Simulation summary

CrZr3(P2O7)4 (001) in P1, triclinic; r2SCAN; γ_surf 0.84 J/m²
ZrTiS6 (zirconium titanium sulfide) in Pm, monoclinic, (10-3) surface; r2SCAN+rVV10; γ_surf 0.35 J/m²
intermetallic ZrVW in Imma, orthorhombic; r2SCAN (remark: the magnetic order is undecided); maximum local magnetic moment 0.39 Bohr magnetons; saturation magnetization 0.00 T; absolute DOS spin polarization at EF 0.00 %; energy of the lowest non-ferromagnetic order relative to the ferromagnetic state -2 meV per magnetic atom
Sr2Sb2O7 in P-1, triclinic; r2SCAN; density 4.98 g cm⁻³; formation energy with respect to competing phases 201 meV/atom; E_coh 4.73 eV atom⁻¹
intermetallic Pm2Eu in I4/mmm, tetragonal; r2SCAN; density 6.68 g cm⁻³; formation energy with respect to competing phases 11 meV/atom; DOS at the Fermi level 1.20 per eV per atom
Tl2ZnSiTe4 in I-42m, tetragonal; r2SCAN+rVV10; density 6.95 g cm⁻³; formation energy with respect to competing phases -12 meV/atom; E_coh 3.00 eV atom⁻¹
CeAu2Al2 in P4/nmm, (103) surface; r2SCAN; work function 3.91 eV
intermetallic Gd2PdAl3 in P6_3/mmc, hexagonal, neutral v_Al defect, Al-rich; r2SCAN; E_f 2.29 eV
Fe2CoAl in P4/nmm; r2SCAN; shear modulus G 84 GPa; Young's modulus 216 GPa
chalcopyrite ZnSiAs2; HSE06; theoretical minimum direct energy gap 1.79 eV; density 4.66 g cm⁻³; formation energy with respect to competing phases -92 meV/atom [experiment: smallest direct gap = 2.13 eV (chalcopyrite, 300 K, A transition, pseudodirect material), density = 4.7 g/cm³ (chalcopyrite)]
Ba2ZnS3 in Pnma; HSE06; theoretical minimum direct energy gap 2.91 eV; theoretical band gap including spin-orbit coupling 2.88 eV [experiment: band gap = 3.18 eV (powder, optical absorption spectrum)]
intermetallic La3Pd4 (3-2-12) in R-3, rhombohedral; r2SCAN+rVV10; work function 3.08 eV
intermetallic Pr4Cu3Bi8 in P-42m, tetragonal; r2SCAN; bulk modulus K 62 GPa
Ba7Sr8CaO16 (barium strontium calcium oxide) in R-3m, rhombohedral, (10-14) surface; r2SCAN; γ_surf 0.50 J/m²
Cu2CdSiSe2S2 in C2, monoclinic; r2SCAN; density 4.92 g cm⁻³; formation energy with respect to competing phases 12 meV/atom; E_coh 3.61 eV atom⁻¹
intermetallic Nd2MgNi2 (110) in P4/mbm, tetragonal, ISPIN = 1; r2SCAN; γ_surf 1.13 J/m²